First-principles data

Formula  Space group  Method  Result  experiment
AlSc₂  #194  vdW-DF2  Sc spin moment 0.00 μB  -
hexagonal InSc₃  #194  r2SCANh  Sc spin moment 0.47 μB  ordered moment 0.066 μB (for Sc, magnetisation)
C15 Co₂Sc  -  vdW-DF-cx  Sc spin moment 0.20 μB; Co spin moment 0.99 μB  -